Simulation summary

PBEsol gives Co₂As (dicobalt arsenide) in I4/mmm (remark: doubtful) an electronic DOS in a window of about ±0.4 eV centered on the Fermi energy of 0.865 states/eV per atom.
HSE06 gives AuCuIn₂Pd₆ in P-1 an electronic DOS in a window of about ±0.4 eV centered on the Fermi energy of 0.273 states/eV per atom.
MS-PBEl gives Mn₃O₂Sb₂Sr₂ in I4/mmm (ferromagnetic configuration) an electronic DOS in a window of about ±0.4 eV centered on the Fermi energy of 0.398 states/eV per atom, an electron spin polarization in an energy window around EF of -29.49 % and a largest local magnetic moment (spin contribution) of 4.274 Bohr magnetons. In experiments on Mn3O2Sb2Sr2 (I4/mmm), the ordered moment is 4.2 μB (for Mn, neutron powder diffraction).
PBEsol gives Mo6Ni7 in R-3m (+2% uniaxial strain along [1-100]) an electronic DOS in a window of about ±0.4 eV centered on the Fermi energy of 1.192 states/eV per atom, an elastic strain energy of 3.765 meV per atom and a σ_uniaxial (tensile > 0) of 5.027 GPa.
r2SCAN gives Au₂Ba in Imma (lattice parameters set to BaHg₂ values) an electronic DOS in a window of about ±0.4 eV centered on the Fermi energy of 0.313 states/eV per atom, a shear modulus (VRH average) of 13.19 GPa, a polycrystalline Young's modulus (Hill) of 33.71 GPa, a ν (Hill average) of 0.278, a speed of sound (longitudinal, polycrystalline) of 2.143 km s⁻¹ and a shear sound speed (polycrystalline) of 1.188 km s⁻¹.
PBEsol gives Al₃MnNi₂ in P4/mmm an electronic DOS in a window of about ±0.4 eV centered on the Fermi energy of 0.476 states/eV per atom and a largest local magnetic moment (spin contribution) of 2.057 Bohr magnetons.
PBEsol predicts that CaAuGa in Pnma has an electronic DOS in a window of about ±0.4 eV centered on the Fermi energy of 0.483 states/eV per atom.
r2SCAN predicts that Mo₂Re₂S₃Te₅ in P3m1 (at 2 GPa) has an electronic DOS in a window of about ±0.4 eV centered on the Fermi energy of 0.383 states/eV per atom, an electron spin polarization in an energy window around EF of 21.23 % and a largest local magnetic moment (spin contribution) of 0.617 Bohr magnetons.